formula	space group	case	theory	atomic volume [Å3/atom]	experimental value
Xe	P63/mmc	at 4.5 GPa	HSE06+D3	42.0	-
HfNiSi2	Cmcm	-	DFT-HSE06	14.2	-
Pt5CuAl4	P4/mmm	-	DFT-PBEsol	14.1	-
Ta3O8	Pmma	+1.5% uniaxial strain along [010]	DFT-r2SCAN	13.6	unstrained Ta3O8 (Pmma): volume = 13.02 Å³/atom (diffraction)